According to GGA-PBE, IrRu in P-3m1, No. 164 has a calculated band gap of 0.00 eV.

According to GGA-PBEsol, a (11-20)-oriented surface of wurtzite InSb in P6₃mc, No. 186 (6.9 Å thick) has a calculated band gap of 0.65 eV. As measured, bulk InSb (ZnS type, F-43m) has a band gap of 0.17 eV (298 K).

At the HSE03 level, Hg₇SSeTe₅ in Cm, No. 8 (remark: doubtful: the step to a band edge, which was taken from another method's bands, may not hold here) shows a calculated band gap of 0.00 eV.

At the HSE06@PBE level, Ge₂Sb₂Se₅ in P-3m1, No. 164 shows a calculated band gap of 0.47 eV.

At the HSE03 level, a sheet of ScFeCl6 shows a calculated band gap of 2.91 eV.

According to GGA-PBEsol, O₆Pb₂TiZr in P4mm, No. 99 has a calculated band gap of 2.34 eV.

According to GLLB-SC, Si3Ge3N8 in C2 has a calculated band gap of 4.41 eV.

At the HSE06@PBE level, Sr2ZrSnO6 in I4/m shows a calculated band gap of 5.70 eV.

According to GGA-PBE, ordered PbSe₀.₅Te₀.₅ in R-3m, No. 166 has a calculated band gap of 0.39 eV. In the lab, PbSe0.5Te0.5 (alloy, Fm-3m) shows a band gap of 0.3 eV (300 K, optical gap).

According to DFT-LDA, a (11-20)-oriented surface of Ca₂ClSb in P3m1, No. 156 (9.2 Å thick) has a calculated band gap of 1.17 eV.

According to GGA-PBEsol, a (110)-oriented surface of Al₄OsRu in C2/m, No. 12 (11.8 Å thick) has a calculated band gap of 0.00 eV.

According to HSE06@PBE, a (110)-oriented surface of alpha-Cl₂Zn (9.7 Å thick) has a calculated band gap of 5.29 eV.

According to HSE06@PBE, AlGaInN₃ in Cm, No. 8 has a calculated band gap of 2.43 eV.

According to GGA-PBE, a (11-20)-oriented surface of ordered Ta₀.₅Nb₀.₅N in P-6m2, No. 187 (5.9 Å thick) has a calculated band gap of 0.00 eV.

According to GGA-PBEsol, a thin film exposing the (110) face of Al (~10 Å thick, outermost Al replaced by Co) has a calculated band gap of 0.00 eV.

According to GGA-PBEsol, the (110) surface of SnSiO4 in C2221 (15.3 Å film) has a calculated band gap of 2.54 eV.

According to HSE06@PBE, ZnPO3 in R3 has a calculated band gap of 3.03 eV.

According to PBE0@PBE, a thin film exposing the (11-20) face of ordered In₀.₅Ga₀.₅N (thickness ≈ 8 Å, indices referred to the ordered cell) has a calculated band gap of 2.37 eV.

At the HSE06@PBE level, InAlN2 in P3m1 shows a calculated band gap of 1.92 eV. As measured, Al0.5In0.5N (alloy, wurtzite, P63mc) has an optical gap of 2.56 eV (film, sputtered on sapphire, degenerate n-type 10^20-10^21 cm-3, Burstein-Moss shifted).

At the HSE level, a (11-20)-oriented surface of AlAsInSb in P3m1, No. 156 (13.0 Å thick) shows a calculated band gap of 1.44 eV.

According to mBJ, Al₂B₄NP₅ in Cm, No. 8 has a calculated band gap of 1.73 eV.

According to rVV10, a sheet of PbSnS2 in Amm2 (3 layers) has a calculated band gap of 0.35 eV. When bulk PbSnS2 (Pnma) is measured, the optical gap is 1.05 eV.

According to DFT-LDA, a (100)-oriented surface of Al₆Ga in C2/m, No. 12 (4.7 Å thick) has a calculated band gap of 0.00 eV.

According to MS2, the (110) surface of Ta in Im-3m (11.6 Å film) has a calculated band gap of 0.00 eV. In experiments on bulk Ta (Im-3m), the band gap is 0 eV (a metal, no gap).